Simulation summary

At the RPBE level, Al1 In1 Li2 Se4 [I-4] shows a conduction-band effective mass of 0.29 m0.
According to PBE, the (10-10) C1 N2 Ti3 surface [P-3m1] (7.9 Å film) has a surface energy of 2.94 J m-2.
At the r²SCAN level, In5NP3As [Imm2] (remark: doubtful: the gap is so narrow that the bands may be inverted) shows an orientationally averaged effective hole mass (harmonic average) of 0.064 m0.
At the PBEsol level, an ultrathin sheet of platinum disulfide shows a conduction band minimum below the vacuum level of 4.58 eV.
According to HSEsol, the (10-11) As3 P1 surface [R-3m] (5.4 Å film) has a computed band gap of 0.50 eV.
According to PBE, Al1 Co2 O4 [Fd-3m] has a cell parameter a of 8.251 Å, a density ρ of 4.939 g/cm³, an average nearest-neighbor distance of 1.872 Å and an average bond length from Al to its 4 closest atoms of 1.798 Å.
At the PBEsol level, ordered Hf0.5Zr0.5O2 [P2_1/m] shows a computed band gap of 4.17 eV.
According to rev-vdW-DF2, a sheet of GeBiSbTe4 [R3m] (2 layers) has an average nearest-neighbor distance of 3.005 Å, a height difference Δz between the highest and lowest atoms of 25.17 Å and a mean layer spacing of 13.99 Å.
At the RPBE level, Ta substituting for Hf in HfTiSi4 [Amm2] (1 in 9) (remark: doubtful: it includes the strain energy of another functional's geometry) shows a substitution energy of 0.80 eV.
At the PBEsol level, Al1 B1 P1 Sb1 [I2_12_12_1] shows an average bond length from P to its 4 closest atoms of 2.179 Å.
At the PBEsol level, the (11-20) surface of ZnSiP2 [P3m1] (3.7 Å film) shows a conduction band minimum below the vacuum level of 4.23 eV.
According to PW91, ordered MnGa0.5Al0.5 [Pmmm] has a magnetic moment of 1.25 μ_B/atom.
At the PBEsol level, Ag1 Cu1 Sn1 [I4/mmm] shows an incompressibility of 90 GPa.
At the LDA level, the (001) rocksalt titanium nitride surface [Fm-3m] (6.3 Å film) (remark: doubtful: it includes the strain energy of another functional's geometry) shows a surface energy of 1.79 J m-2.
According to PBEsol, the (100) rutile tin dioxide surface (4.8 Å film) has a conduction band minimum below the vacuum level of 6.19 eV. Experimentally, SnO2 (rutile, P42/mnm) has an electron affinity of 4.5 eV (approximate, from conduction band minimum versus vacuum).
According to LDA, Br1 Cl2 Li3 [P3m1] has an average high-frequency dielectric constant of 2.628.
According to AM05, the point defect In_Ge (next to 1 Ge, 4 Mo, 1 Nb and 4 Si) in Ge2 Mo1 Nb1 Si2 [Pm] (25% In) has a DOS within ~0.4 eV of EF of 0.500 states/eV per atom.
According to WC, the point defect As_Ge (site 1 of 3) in C1 Ge3 Si2 Sn2 [R3m] (1 in 12) has a DOS within ~0.4 eV of EF of 0.163 states/eV per atom.
According to PBE, a (10-10) surface slab of Au1 Cd1 Sn2 (about 12 Å thick (on the ordered crystal's own axes), with Si for the outermost Sn) (remark: doubtful) has a DOS within ~0.2 eV of EF of 0.395 states/eV per atom.
According to LDA, ordered AlP0.8As0.2 [R3m] has an elastic stiffness constant C13 of 46.63 GPa, an elastic stiffness constant C33 of 166.3 GPa and an elastic stiffness constant C44 of 40.19 GPa.
At the LDA (VWN) level, gamma-gallium selenide [R3m] shows a computed band gap of 0.56 eV. Measurements on GaSe (R3m) find a band gap of 2.1 eV (Photoluminescence).
At the PBE level, Hf2 Pb1 Zr3 [P-6m2] shows a DOS within ~0.4 eV of EF of 0.875 states/eV per atom.
At the PBEsol level, the (100) surface of CuV2O6 [P-1] (13.8 Å film) shows an average nearest-neighbor distance of 1.717 Å, a height difference between the highest and lowest nuclei in the film of 12.65 Å and a minimum nearest-neighbour distance of 1.657 Å.
At the PBEsol level, Cu1 Sn1 Zn1 [Fmmm] shows a DOS within ~0.2 eV of EF of 0.280 states/eV per atom.
According to SevenNet-l3i5 (machine-learned potential), the (010) surface of Ni2GeSi [P21/m] (6.8 Å film) has a surface energy of 1.44 J m-2.
At the HSE06+D3(BJ) level, the (10-10) wurtzite indium arsenide surface (14.9 Å film) shows an ionization potential of 5.20 eV. Experimentally, InAs (F-43m) has an ionisation energy of 5.31 eV (photothreshold).
According to r2SCAN+rVV10, the point defect V_Pt× in Pd1 Pt1 Te4 [P2_1/c] (24-atom cell, from the pure elements) (remark: doubtful) has an E_f of 0.89 eV.
According to PW91, the (110) surface of B2 NiAl [Pm-3m] (10.2 Å film) (remark: doubtful: it includes the strain energy of another functional's geometry) has a surface energy of 1.54 J m-2.
According to PBE, the (110) CsCl-type cesium auride surface (15.5 Å film) has an average nearest-neighbor distance of 3.734 Å, a height difference between the highest and lowest nuclei in the film of 12.32 Å and a minimum nearest-neighbour distance of 3.710 Å.
According to SCAN, the (110) zincblende mercury telluride surface (7.1 Å film) has an ionization potential of 5.07 eV. When HgTe (F-43m) is measured, the ionisation energy is 5.5 eV (photoelectric threshold).
At the PBE level, fcc calcium [Fm-3m] (remark: doubtful: differences from other cells or methods may come from unequal k-meshes, smearings or other settings) shows a longitudinal sound speed in the polycrystalline material of 4.262 km s⁻¹, a vt (polycrystal) of 2.287 km s⁻¹ and a θD from the mean sound velocity of 218.4 K. As measured, it has a longitudinal speed of sound of 4.39 km/s, a transverse speed of sound of 2210 m/s (α (Cu type, fcc)) and a Debye temperature of 229 K (calorimetric, low-temperature limit).
At the r2SCAN+D4 level, a sheet of Al2SeS [R3m] (2 layers) shows an ionization potential of 6.06 eV.